r2SCAN predicts that C₂₇RuSi₂₆(1 1 1) (F4̄3m, No. 216) (remark: may be polar) has a γ_surf of 3.57 J m⁻².
r2SCAN+rVV10 predicts that Ba₆Bi₃O₂ (I4/mmm, No. 139) has a computed band-gap energy of 0.00 eV.
a hydrogen-like model (on r2SCAN's band mass) predicts that I on Te's site in Zn3TeS2 (Cc) (remark: a hydrogen-like estimate) has a donor depth below Ec of 0.03 eV and a deepest defect level measured from the nearest band edge of 0.03 eV.
RPBE gives C₄MoTa₄ (I4/m, No. 87) (compare: mixture) a V0 (RPBE) of 12.17 A^3/atom and a RPBE formation energy of -0.519 eV/atom.
r2SCAN+rVV10 predicts that Bi₂Sr₂Te₅ (P3̄m1, No. 164) has a lowest energy change on exchanging the positions of two dissimilar atoms of 0.41 eV.
In experiments on Cd0.25Zn0.75S (alloy, P63mc), the band gap is 3.2 eV (film, optical absorption). HSE06 gives CdS₄Zn₃ (P4̄3m, No. 215) a computed band-gap energy of 2.94 eV.
a learned potential, on slabs that it relaxed and DFT didn't predicts that zinc tungstate (ZnWO₄) (P2/c, No. 13) has an area-weighted surface energy of the Wulff shape (MLIP-relaxed slabs, no DFT relaxation) of 0.83 J m⁻², a percentage area of the dominant form in the equilibrium habit, from slabs optimised with a machine-learned interatomic potential and not DFT of 28 %, a Wulff shape flatness (MLIP-relaxed slabs, no DFT relaxation) of 1.59, an elongation of the Wulff construction from slabs optimized with a machine learning interatomic potential but not with DFT of 1.09 and a Wulff shape sphericity (MLIP-relaxed slabs, no DFT relaxation) of 0.90.
PBEsol predicts that NbNi₂Se₃ (P2₁/m, No. 11) has a magnetic moment per atom of 0.00 μB per atom.
rev-vdW-DF2 predicts that MgAl2S4 (R-3m) has a magnetic moment per atom of 0.00 μB per atom.
r2SCAN+rVV10 predicts that the (20-21) surface of sudburyite (PdSb) (P63/mmc) has a γ_surf of 1.00 J m⁻².
In experiments on VAl3 (I4/mmm), the formation enthalpy is -111 kJ/mol (at 298 K, by calorimetry). r2SCAN gives D022 VAl3 (I4/mmm) (no spin) a ΔEf of -0.34 eV/atom.
r2SCAN+rVV10 gives BCNa(0001) (P6₃/mmc, No. 194) (remark: may be polar) a γ_surf of 1.92 J m⁻².
r2SCAN+rVV10 predicts that the (100) surface of Sr3Al2P4 (C2/c) has a γ_surf of 0.80 J m⁻².
r2SCAN+U predicts that CuMg₂₄Ni₇O₃₂ (P4/mmm, No. 123) has a G of 106 GPa and a modulus of elasticity of 266 GPa.
a search for surface states (r2SCAN) gives pyrochlore lutetium stannate (remark: may differ on a face or cut of like energy; a learned potential puts a cut that couldn't be used 0.33 J/m² lower) a computed in-gap extent of unoccupied surface states below the bulk CBM of 1.67 eV, a computed intrusion of filled surface bands into the bulk gap of 1.19 eV and a computed energy range of the band gap covered by surface states of 2.86 eV.
r2SCAN predicts that Al₄MgNi (Pmma, No. 51) has a charge-current spin polarization Pj (majority spin positive) of 0.00 %, a lowest Drude plasma frequency in any crystal direction of 4.38 eV, an intraband plasma frequency maximised over crystal directions of 5.60 eV, a product of bulk resistivity and electron mean free path of 16.0 10⁻¹⁶ Ω m², a best-axis ρλ product of 13.6 10⁻¹⁶ Ω m² and a ρλ figure of merit along the least favorable axis of 22.3 10⁻¹⁶ Ω m².
r2SCAN+U predicts that Cr₈F₄₈Hf₇Sn (I4/mmm, No. 139) has a ΔEf of -3.44 eV/atom.
r2SCAN gives As₄GeRb₂Zn₃ (C222, No. 21) a B0 of 32 GPa.
r2SCAN gives a neutral V_Ca center in Ca₄Pd₄Si₃ (C2/c, No. 15) a change in total supercell magnetisation on introducing a vacancy of 0.00 μ_B.
the study of adsorption in HSE06+D4 (starting from r2SCAN+rVV10's structures) gives Cd₃SeTe₂(0 1 0) (Cc, No. 9) (remark: at this coverage) an energy change on hydrogen adsorption using the HSE06 hybrid functional with Grimme's D4 dispersion of 1.66 eV.
r2SCAN+rVV10 predicts that a neutral O vacancy in SrTeO4 (P21/c) (O-rich) has a formation enthalpy of 2.19 eV.
r2SCAN gives the (101) surface of MgPt2Ga2 (Pmmn) a work function φ of 4.42 eV.
HSE06 predicts that CdIn₈P₈S₈Zn₇ (P1, No. 1) has a magnetic moment per atom of 0.00 μB per atom.
PBE0 predicts that FeLu₈O₃₂Y₇ (Cm, No. 8) has a computed band-gap energy of 4.49 eV.